Within DFT-PBEsol, Sr3GeO in No. 74 is found to have a lattice constant a of 7.074 Å, a lattice constant b of 10.02 Å, a lattice constant c of 7.110 Å, a density of 4.632 g/cm³, a mean distance to the nearest neighbour of 2.655 Å and a mean distance from Ge to its 12 nearest neighbours of 3.554 Å.
KIrSe2(11-20) in No. 166 (11.6 Å thick) was studied in N12-SX, where its ionization energy equals 3.79 eV.
Within hybrid DFT (HSE06), the (0001) surface of cobalt (Co) in No. 191 (8.8 Å thick) (remark: doubtful: the run may have ended in a false, metastable or unconverged electronic or spin state) is found to have a net moment of 1.93 μB/atom.
Pu2Rh2In(100) in No. 127 (3.7 Å thick) was studied in DFT-PBEsol, where its mean distance to the nearest neighbour equals 2.625 Å, its distance between the film's outermost nuclei equals 2.670 Å and its shortest distance between two atoms equals 2.577 Å.
Within vdW-DF-cx, K2HgSnSe4(001) in No. 121 (10.4 Å thick) is found to have an ionization energy of 5.44 eV.
Within vdW-DF-cx, Cu4InSn2Bi in No. 25 is found to have a volume of 19.4 Å³/atom.
InAlAsSb(11-20) in No. 160 (6.5 Å thick) was studied in HISS, where its ionization energy equals 5.51 eV.
Ge2Si5C(010) in No. 8 (5.5 Å thick) was studied in hybrid DFT (HSE06) (remark: doubtful: the cells may differ in a second way, such as a distortion that only some of them made, so their differences needn't come from the stated change), where its calculated smallest direct gap equals 0.483 eV.
Within DFT-PBEsol, CaO3 in No. 41 is found to have an energy of formation of -1.49 eV/atom.
Within N12-SX, Cd2Zn3Se2Te3(010) in No. 8 (4.3 Å thick) is found to have a calculated smallest direct gap of 3.025 eV.
Within HSEsol+SOC, the (010) surface of tellurium dioxide (TeO2) in No. 43 (7.9 Å thick) (remark: doubtful: it includes the strain energy of another functional's geometry) is found to have a surface energy of 0.50 J/m2.
Within hybrid DFT (HSE06), Hf6CuTe2(10-10) in No. 189 (13.0 Å thick) is found to have a calculated band gap of 0.00 eV.
Se replacing S in Y2TeS in No. 194 (1 of 8 replaced) was studied in DFT (r2SCAN), where its substitution energy equals 0.56 eV.
Within DFT-PBEsol, Co replacing Ga in TlSe-type InGaTe2 (1 of 8 replaced) (remark: doubtful: the moment doesn't fit the electron count, so bands are partly filled on this k-mesh) is found to have a net spin moment of the cell of 3.172 μB and a largest spin moment on one atom of 1.995 μB.
CuIrS2(11-20) in No. 166 (10.7 Å thick) was studied in OFR2, where its ionization energy equals 5.12 eV.
In experiments on undoped SrY2O4 (Pnma), the band gap is 6.1 eV (vacuum-ultraviolet reflectance). Within DFT (r2SCAN), Na substituting for Sr in SrY2O4 in Cmcm (16.7% Na) is found to have a calculated widest gap near the Fermi level of 3.682 eV and a calculated gap between filled and empty levels of 0.000 eV.
Al replacing Si (6-fold site) in Ni3Si4 in No. 166 (1 of 16 replaced) was studied in DFT (LDA) (remark: doubtful: it includes the strain energy of another functional's geometry), where its substitution energy equals -0.20 eV.
S replacing Te in La5InTe4 in No. 87 (1 of 16 replaced) was studied in DFT (r2SCAN), where its density of states within about 0.4 eV of the Fermi level equals 0.486 states/eV per atom.
Within hybrid DFT (HSE06), Cr substituting for W in W2N3 in P63/mmc (1 in 16) is found to have a density of states within about 0.4 eV of the Fermi level of 0.274 states/eV per atom.
Within DFT (r2SCAN), a neutral Te antisite on the Zn site (next to 3 Se and 1 Te) in Zn2SeTe in No. 156 (36-atom supercell, referenced to the pure elements) is found to have a defect formation energy of 3.54 eV.
Within MACE-MPA-0 (machine-learned potential), Co5GaBC in No. 44 is found to have an energy of formation of -0.13 eV/atom.
Within DFT-PBEsol, Ba3Sr4 in No. 139 is found to have an energy of formation of 0.00 eV/atom.
A neutral In vacancy (site 4 of 7) in In7AlPAs7 in Pmm2 (32-atom cell, from the pure elements) was studied in DFT (r2SCAN) (remark: doubtful: it includes the strain energy of another functional's geometry), where its defect formation energy equals 4.09 eV.
Hg3ZnSe2Te2 in R3m was studied in MACE-MPA-0 (machine-learned potential), where its bulk modulus equals 39 GPa.
HfTaCrN3 in No. 12 was studied in HISS (remark: doubtful), where its volume equals 10.5 Å³/atom.
Within HISS, calcium peroxide (CaO2) in No. 15 is found to have a calculated band gap of 6.62 eV.
In replacing Cu in Pt2CuAl in No. 123 (25% In doping) was studied in SCAN, where its density of states within about 0.4 eV of the Fermi level equals 0.225 states/eV per atom.
TaCrGaC in No. 164 was studied in PET-OMat-S (machine-learned potential), where its lowest optical phonon at the zone centre (negative if imaginary) equals 77.81 cm⁻¹.
La3GeS2 in No. 164 was studied in DFT (LDA) (remark: doubtful: it includes the strain energy of another functional's geometry), where its energy of formation equals -1.78 eV/atom.
Co replacing Ir (next to 2 In and 10 Ir) in Ir8In in No. 139 (1 of 24 replaced) was studied in r2SCAN+rVV10, where its density of states within about 0.4 eV of the Fermi level equals 1.065 states/eV per atom, its spin polarisation near the Fermi level equals 0.10 %, its net spin moment of the cell equals 2.451 μB and its largest spin moment on one atom equals 2.042 μB.
Within TM, Pt replacing Fe (next to 8 Fe) in D03 Fe3Ge (4.17% Pt doping) is found to have a density of states within about 0.4 eV of the Fermi level of 0.891 states/eV per atom, a spin polarisation near the Fermi level of -16.67 %, a net spin moment of the cell of 42.4 μB and a largest spin moment on one atom of 2.462 μB.
Rh2AgZn3 in No. 65 was studied in PET-MAD-S 1.6 (machine-learned potential), where its shear modulus (Hill average) equals 60.47 GPa, its Young's modulus (Hill average) equals 160.0 GPa, its Poisson's ratio (Hill average) equals 0.323, its longitudinal speed of sound in a polycrystal equals 4.764 km/s, its transverse speed of sound in a polycrystal equals 2.436 km/s and its elastic Debye temperature equals 338.4 K.